First-principles data

compound	space group	system	lab value	method	remark	result
CdRbClBr2	#11	-	-	LAK	-	me* 0.40 m0
InAl2PAs2	I-4m2	-1% uniaxial strain along [110]	-	PBEsol	-	E_strain 0.491 meV atom⁻¹; uniaxial stress (tension positive) -0.650 GPa
RhCo2Y2Si	#12	-	-	PET-OMat-S (machine-learned potential)	-	atomic volume 16.1 Å^3/atom
chalcopyrite zinc germanium phosphide	#122	(110) in-plane biaxial strain of +1%	-	SevenNet-0 (machine-learned potential)	-	E_strain 1.337 meV atom⁻¹; average in-plane stress (σxx + σyy)/2 (tensile > 0) 1.036 GPa
LuTaO4	I41/a	-	-	MACE-MPA-0+D3(BJ) (machine-learned potential)	-	heat of formation -3.51 eV per atom
ordered GaTe0.75Se0.25	#156	under +0.75% shear between [0001] and [11-20]	-	rVV10	-	E_strain 0.042 meV atom⁻¹; τ 0.059 GPa
ordered In0.25Al0.75P	#139	-	-	PBEsol	-	density of electronic states g(E) within roughly 0.2 eV on either side of the Fermi level 0.455 states/eV per atom; Hill-averaged shear modulus GH 37.47 GPa; isotropic Young's modulus in the Voigt–Reuss–Hill (VRH) scheme 100.0 GPa; C11 183.1 GPa; C12 56.11 GPa; C13 61.45 GPa
Li2AcBS4	I-42m	-	-	AK13	-	average electronic part of the relative permittivity 4.661; orientationally averaged refractive index in the long-wavelength limit 2.159; linear birefringence (e-ray index minus o-ray index) 0.052
Cu2LiAsS4	#121	-	-	r2SCAN-L	doubtful: it includes the strain energy of another functional's geometry	heat of formation -0.50 eV per atom
CuNiTe	#129	-	-	HSE06	without LO-TO splitting	maximum zone-center phonon frequency (no LO-TO splitting) 207 cm-1
TiVSn2O8	Immm	-	-	PBEsol+DMFT	-	largest long-lived d-shell local moment in the paramagnetic state 0.998 μ_B; highest instantaneous on-site magnetic moment of the d electrons 1.531 μ_B
Ni6SiAs	#123	-	-	vdW-DF-C09	doubtful: the average over energy may be far from the value at the Fermi level itself, and can even change the other way	density of electronic states g(E) within roughly 0.2 eV on either side of the Fermi level 0.614 states/eV per atom
In3Ti	#139	-	-	HSE06	-	density of electronic states g(E) within roughly 0.2 eV on either side of the Fermi level 0.371 states/eV per atom; avg. Fermi velocity vF 6.207 10⁵ m/s; Hill-averaged shear modulus GH 46.04 GPa; isotropic Young's modulus in the Voigt–Reuss–Hill (VRH) scheme 116.7 GPa; C11 137.3 GPa; C12 79.98 GPa
Mg3SnS4	P4/mmm	-	-	LDA	-	heat of formation -1.37 eV per atom
CoIrGe2	Pmn21	+1% uniaxial strain along [010]	-	r2SCAN	-	lattice constant a 3.431 angstrom; cell parameter along the b axis 5.449 angstrom; unit-cell parameter c 6.179 angstrom; calculated density 11.39 g/cm³; avg. NN distance rNN 2.400 angstrom; d_min(Ir–first shell) 2.407 angstrom
mercury gallium selenide (HgGa2Se4)	#111	-	HgGa2Se4 (thiogallate, I-4): smallest direct gap 1.95 eV (300 K, optical)	PBEsol	-	calculated min. direct gap 0.821 eV
BaSr3Sn2S8	C2	-	-	PBEsol	-	static dielectric constant 11.2
Zn3Be2S2Se3	#160	-	-	PET-OMat-S (machine-learned potential)	-	atomic volume 19.8 Å^3/atom
ordered In0.5Al0.5As0.5Sb0.5	#25	-	-	r2SCAN-L	-	atomic volume 28.7 Å^3/atom
W4Ta	#166	(11-20) in-plane biaxial strain of +2%, no out-of-plane cell relaxation	-	PET-OMAD-S (machine-learned potential)	without LO-TO splitting	maximum zone-center phonon frequency (no LO-TO splitting) 180 cm-1
ZnAu2LaGe2	#164	-	-	SevenNet-0 (machine-learned potential)	doubtful: it relaxed to a cell whose proportions differ from the given one's by over 8%	atomic volume 20.3 Å^3/atom
AuNaS	#63	-	-	r2SCAN	-	calculated density 6.010 g/cm³; avg. NN distance rNN 2.482 angstrom; lattice constant a 5.520 angstrom; cell parameter along the b axis 6.933 angstrom; unit-cell parameter c 7.278 angstrom; average distance from the Na site to its 13 nearest neighbors 3.403 angstrom
magnesium orthogermanate (Mg2GeO4)	#74	constrained to the Mg2SiO4 lattice	-	HSE06	-	lowest optical-branch frequency at the BZ center (negative for an imaginary mode) 164.0 cm-1
CaBaSi	#62	-	-	PET-OMAD-S (machine-learned potential)	-	Hill-averaged shear modulus GH 18.80 GPa; isotropic Young's modulus in the Voigt–Reuss–Hill (VRH) scheme 47.00 GPa; polycrystalline Poisson's ratio ν (Hill average) 0.250; polycrystalline P-wave velocity 3.960 km s⁻¹; aggregate shear-wave velocity VS 2.286 km s⁻¹; Debye temperature from elastic constants 239.0 K
Fe2NiB2	P2/m	-	-	PBEsol	-	atomic volume 8.4 Å^3/atom
Zn4AuTi	#191	-	-	PBEsol	-	atomic volume 14.7 Å^3/atom
ZrMoN2	Pmmn	-	-	PET-MAD-S 1.6 (machine-learned potential)	-	atomic volume 11.0 Å^3/atom
bcc niobium	-	-	plasma energy 7.21 eV (from infrared Drude fit, optical), product of resistivity and mean free path 3.72 10⁻¹⁶ Ω m² (the material constant of Mayadas et al.)	r2SCAN	-	density of electronic states g(E) within roughly 0.2 eV on either side of the Fermi level 1.471 states/eV per atom; avg. Fermi velocity vF 5.784 10⁵ m/s; Drude ħω_p (rms average over x, y and z) 9.280 eV; ⟨ρλ⟩ (orientational average) 3.960 10⁻¹⁶ Ω m²
ordered LaAlSe0.5S1.5	#6	-	-	r2SCAN	-	heat of formation -1.63 eV per atom
ordered Si0.5Ge0.5O2	#1	at a pressure of 6 GPa	-	HSE06	without LO-TO splitting	maximum zone-center phonon frequency (no LO-TO splitting) 1134 cm-1
H-phase AlTi2C	-	-	-	optB86b-vdW	-	heat of formation -0.77 eV per atom
Mg3ZnSi2O8	P-3m1	-	-	rigid-ion Morse (force field)	-	Hill-averaged shear modulus GH 46.97 GPa; isotropic Young's modulus in the Voigt–Reuss–Hill (VRH) scheme 123.8 GPa; C11 142.6 GPa; C12 88.11 GPa; C13 67.30 GPa; C33 332.2 GPa